Computed values

According to r²SCAN, RbPb₂PBr₂ [P6̄m2, hexagonal] (+2% biaxial strain in (0001), no Poisson relaxation) (remark: without LO-TO splitting) has a highest zone-center phonon frequency of 206 cm-1. According to MEAM (force field), hcp Li [P63/mmc] (+2.4% biaxial strain in the (11-20) plane) (remark: without LO-TO splitting) has a highest zone-center phonon frequency of 238 cm-1. According to r²SCAN, SrSn₃ [Pm3̄m, cubic] (remark: without LO-TO splitting) has a highest zone-center phonon frequency of 148 cm-1. According to MACE-MPA-0 (machine-learned potential), HfWO₄ [P4/mmm, tetragonal] (remark: without LO-TO splitting) has a highest zone-center phonon frequency of 600 cm-1. In the lab, MgS (Fm-3m) at ambient pressure shows a highest zone-centre phonon of 240 cm⁻¹ (infrared spectroscopy). At the PBE level, niningerite (magnesium sulfide) (under 5 GPa pressure) (remark: without LO-TO splitting) shows a highest zone-center phonon frequency of 268 cm-1. At the PET-MAD-S 1.6 (machine-learned potential) level, ordered PbS₀.₅Se₀.₅ [P3m1, trigonal] (remark: without LO-TO splitting) shows a highest zone-center phonon frequency of 141 cm-1. Measurements on InS (Pnnm) find a highest zone-centre phonon of 317.6 cm⁻¹ (single crystal, 300 K, Raman scattering). At the PET-OMAD-S (machine-learned potential) level, InS (indium monosulfide) [I4/mcm, tetragonal] (remark: without LO-TO splitting) shows a highest zone-center phonon frequency of 330 cm-1. At the LDA level, MoSeTe [P6̄m2, hexagonal] (+3.6% equibiaxial strain in (0001)) (remark: without LO-TO splitting) shows a highest zone-center phonon frequency of 319 cm-1. According to PBEsol, a two-dimensional crystal of ZrSnSe₄ (remark: without LO-TO splitting) has a highest zone-center phonon frequency of 242 cm-1. At the PBEsol level, In₂AlP₂As [Imm2, orthorhombic] (-3% uniaxial deformation along [010], cell otherwise fixed) (remark: without LO-TO splitting) shows a highest zone-center phonon frequency of 440 cm-1. According to EAM (force field), Fe₂Co₃Ni₃ [Pmmm, orthorhombic] (remark: without LO-TO splitting) has a highest zone-center phonon frequency of 311 cm-1. At the PBEsol level, ordered Cd₀.₅Zn₀.₅O [P4̄m2, tetragonal] (+1.2% equibiaxial strain in (001)) (remark: without LO-TO splitting) shows a highest zone-center phonon frequency of 485 cm-1. At the PBEsol level, Ca₆BiPbN₂ [Fm3̄m, cubic] (remark: without LO-TO splitting) shows a highest zone-center phonon frequency of 388 cm-1. At the PET-OMat-S (machine-learned potential) level, RuCuAl [F4̄3m, cubic] (remark: without LO-TO splitting) shows a highest zone-center phonon frequency of 280 cm-1. At the PBE level, a two-dimensional crystal of SbScSe₂Te (remark: without LO-TO splitting) shows a highest zone-center phonon frequency of 248 cm-1. According to PBEsol, ordered In₀.₅Al₀.₅N [P3m1, trigonal] (ε_[0001] = +1%, uniaxial) (remark: without LO-TO splitting) has a highest zone-center phonon frequency of 697 cm-1. According to PET-MAD-S 1.6 (machine-learned potential), ordered Mg₀.₅Cd₀.₅Te [P4̄m2, tetragonal] (remark: without LO-TO splitting) has a highest zone-center phonon frequency of 255 cm-1. According to PW91, GeBiSbS4 [I-4m2] (remark: without LO-TO splitting) has a highest zone-center phonon frequency of 215 cm-1. At the MACE-MPA-0 (machine-learned potential) level, MnFe [P4/mmm, tetragonal] (remark: without LO-TO splitting) shows a highest zone-center phonon frequency of 136 cm-1. According to SevenNet-0 (machine-learned potential), NaLiHg [P6̄m2, hexagonal] (in the NaAuHg lattice) (remark: without LO-TO splitting) has a highest zone-center phonon frequency of 279 cm-1. According to PBE, TiSiC₂ [R3m, rhombohedral] (+2% uniaxial deformation along [0001], cell otherwise fixed) (remark: without LO-TO splitting) has a highest zone-center phonon frequency of 710 cm-1. According to SevenNet-0 (machine-learned potential), Ti₆C₅N [P3̄m1, trigonal] (remark: without LO-TO splitting) has a highest zone-center phonon frequency of 702 cm-1. At the PBE level, GeSi₅ [P31m, trigonal] (remark: without LO-TO splitting) shows a highest zone-center phonon frequency of 488 cm-1. According to GFN1-xTB (tight binding), Ge₃C [P3m1, trigonal] (remark: without LO-TO splitting) has a highest zone-center phonon frequency of 581 cm-1.